First-principles data

Calculations on BN [Fmm2, #42] (at 0.5 GPa) with non-SCC DFTB+LJ (tight binding) yield a calculated lowest direct bandgap of 3.843 eV. Measurements on BN (hexagonal (h-BN), P63/mmc) find a smallest direct gap of 6.45 eV (film, doped, 300 K, photocurrent excitation spectroscopy).
Calculations on ordered Al0.75Ga0.25O [P1, #1] ([001] axis strained uniaxially by -2.4%) with GW (G₀W₀@HSE06) yield a calculated lowest direct bandgap of 4.897 eV.
With LDA, we obtain for Al3InSc2N6 [Pm, #6] a calculated lowest direct bandgap of 1.336 eV.
Calculations on AlAsS3Se [P1, #1] with r²SCAN yield a calculated lowest direct bandgap of 1.806 eV.
With HSEsol, we obtain for ScBa2O3F [P4/nmm, #129] a calculated lowest direct bandgap of 5.180 eV.
With HSE, we obtain for PbSnSi2S6 [P312, #149] a calculated lowest direct bandgap of 1.731 eV.
Calculations on CuLi2KO2 [I4/mmm, #139] with HSE yield a calculated lowest direct bandgap of 4.562 eV.
Calculations on CsRbCaBrI3 [Imm2] with HISS yield a calculated lowest direct bandgap of 5.328 eV.
With HSE, we obtain for FrAg3S2 [P-3m1] a calculated lowest direct bandgap of 3.243 eV.
Calculations on BaSrCdF6 [Imm2] with HSE yield a calculated lowest direct bandgap of 6.968 eV.
Calculations on In2Ga4PAs5 [Pmm2] (-2.4% uniaxial strain along [001]) with HSE yield a calculated lowest direct bandgap of 1.053 eV, a strain-induced change in total energy of 3.319 meV/atom and a σ (uniaxial, tension positive) of -1.777 GPa.
Calculations on InHg2AgSe4 [I-42m, #121] ((001) in-plane biaxial strain of -3%, no out-of-plane cell relaxation) with HSE yield a calculated lowest direct bandgap of 0.495 eV, a strain-induced change in total energy of 19.05 meV/atom and an average in-plane normal stress (+ tensile, − compressive) of -3.756 GPa.
Calculations on CdAg2GeS2Se2 [Fmm2, #42] with HSE yield a calculated lowest direct bandgap of 1.183 eV.
Calculations on Ag2BeGeS4 [I-4, #82] (+3.38% shear, axes [110] and [001]) with mBEEF yield a calculated lowest direct bandgap of 2.101 eV.
Calculations on CdAgLaP2 [P3m1, #156] (constrained to the LaAgCdAs2 lattice) with HSEsol yield a calculated lowest direct bandgap of 1.243 eV.
With mBJ, we obtain for ordered Si0.125Ge0.875 [P-4m2, #115] a calculated lowest direct bandgap of 1.184 eV.